First-principles data

| compound | symmetry | method | cell volume per atom [Å3/atom] | experiment |
|---|---|---|---|---|
| Sc2CoSn2 intermetallic | Ibam | r²SCAN | 21.2 | - |
| CaCo5Zn7 intermetallic | Imm2 | r²SCAN | 13.8 | - |
| TlBiTeSe | R3m | r²SCAN+rVV10 | 32.1 | - |
| thallium lanthanum actinium selenide Tl3La2AcSe6 | C2/m | r²SCAN+rVV10 | 32.4 | - |
| Rb2Hg7 intermetallic | P-3m1 | r²SCAN | 31.4 | - |
| Y5SbTe5 | C2/m | r²SCAN+rVV10 | 31.3 | - |
| lithium titanium chloride LiTi3Cl8 | Cm | r²SCAN+U+rVV10 | 22.1 | - |
| neptunium plutonium oxide Np2PuO6 | Immm | r²SCAN+U | 13.3 | - |
| Pb2(OH)2BrCl | Cm | r²SCAN | 18.6 | - |
| C3HF6KO4S2 | C2/c | r²SCAN+rVV10 | 13.0 | volume 14.00 Å³/atom (294 K, diffraction) |
| BaCuFeF7 | Cc | r²SCAN+U | 13.2 | volume 13.19 Å³/atom (diffraction) |
| barium titanium niobium sulfide Ba2TiNbS6 | R-3m | r²SCAN | 23.3 | - |